{"formula": "rhombohedral Li₂Y₂S₃", "sg": "R3̄m, No. 166", "xc": "PBEsol", "average volume per atom [A^3/atom]": 18}
{"formula": "orthorhombic Pd₃Pt₅", "sg": "Cmcm, No. 63", "case": "nonmagnetic calculation", "xc": "r2SCAN", "average volume per atom [A^3/atom]": 15}
{"formula": "rhombohedral K₃BN₂", "sg": "R3̄m, No. 166", "xc": "r²SCAN+rVV10", "average volume per atom [A^3/atom]": 18}
{"formula": "CaSi2B2O8", "sg": "Pnma", "xc": "r2SCAN", "average volume per atom [A^3/atom]": 10, "experiment": "volume 10.46 Å³/atom (diffraction)"}
{"formula": "tetragonal LiGaS₂", "sg": "I4̄2d, No. 122", "xc": "PBEsol", "average volume per atom [A^3/atom]": 20, "experiment": "LiGaS2 (Pna21): volume 20.01 Å³/atom (diffraction)"}
{"formula": "cubic YPd", "sg": "Pm3̄m, No. 221", "xc": "PBE", "average volume per atom [A^3/atom]": 22}
{"formula": "monoclinic RaBaCu₄As₄", "sg": "C2/m, No. 12", "xc": "r2SCAN", "average volume per atom [A^3/atom]": 21}
{"formula": "trigonal Rb₂TlI₃", "sg": "P3̄m1, No. 164", "xc": "r2SCAN", "average volume per atom [A^3/atom]": 41}